LaNiSb3 (Pbcm): theory against experiment

Volume
- calculated, r2SCAN meta-GGA: 24.99 Å³/atom
- measured: 24.38 Å³/atom (298 K, diffraction)